Crystal	Space group	Case	measured	Functional	Remark	Result
rubidium vanadium manganese fluoride Rb2VMnF6	Fm-3m, #225	-	-	PBEsol	-	bulk modulus B 73 GPa
Ba1 Ga1 Ge1 Zn2	I4mm, #107	-	-	HSE06	-	calculated bandgap 0.00 eV
Ag2 O2 S1	Fdd2, #43	-	-	r2SCAN	doubtful: the cell and its end members may not have kept one structure	E_mix (ref. Ag2O3 and Ag2S3, both Fdd2) 65.15 meV per atom
S1 Sc2 Se1	R-3m, #166	-	-	HISS	-	lowest zone-center optical phonon frequency (negative if imaginary) 166.7 1/cm
SrO	P63/mmc	-	SrO (Fm-3m): volume = 14.99 Å³/atom (diffraction)	rigid-ion Morse (force field)	-	average volume per atom 17.2 Å³ per atom
Ca4 Cl1 I1 N2	P-6m2, #187	at p = 2 GPa	-	PBEsol	-	lowest zone-center optical phonon frequency (negative if imaginary) 68.97 1/cm
Cd1 Mg1 S1 Te3 Zn2	Pm, #6	-	-	DD-RSH-CAM	-	calculated bandgap 2.10 eV
hafnium manganese nitride Hf2MnN	Cmcm, #63	-	-	PBEsol	-	average volume per atom 14.6 Å³ per atom
TiHfGa6 intermetallic	P4/mmm, #123	-	-	SOGGA	-	average volume per atom 15.7 Å³ per atom
L12 Fe3Ge	-	-0.8% isotropic strain within the (001) plane	unstrained Fe3Ge (cubic L1_2 (ε1), Pm-3m): saturation moment per atom = 1.65 μB (0 K)	LAK	-	magnetic moment 2.00 μ_B/atom
scandium hafnium tantalum oxide Sc2HfTaO	P4/mmm, #123	-	-	r2SCAN+SOC	-	density of states within about 0.2 eV of the Fermi energy 0.860 states/eV per atom
YAlN2	P3m1	+1.5% uniaxial strain along [1-100]	-	MS2	-	calculated E_g^dir 2.561 eV
aluminum bismuth oxide AlBiO4	Cmmm, #65	-	-	HSE06	-	calculated bandgap 1.39 eV
Ag4S3O3	P1	-2% biaxial strain in the (100) plane	-	r2SCAN	-	maximum first-shell Ag–neighbour separation r_max 2.342 angstrom; perpendicular strain ε_⊥ along the (100) normal 3.929 %
MnTe	Cmc21	+2.4% biaxial strain in the (100) plane, other dimensions held	-	SevenNet-0+D3(BJ) (machine-learned potential)	-	ω_max(Γ) of the simulation cell 164.0 1/cm
GaBP2	P-4m2	-0.8% uniaxial strain along [100]	-	PET-OMat-S (machine-learned potential)	-	average volume per atom 15.8 Å³ per atom